Computed values

rock-salt CaS in Fm-3m / DFT (PBE) / electronic permittivity: 4.99
PbO-type ferrous selenide / HSEsol / volume: 21.9 Å³/atom; vs measured: volume 19.66 Å³/atom (295 K, diffraction)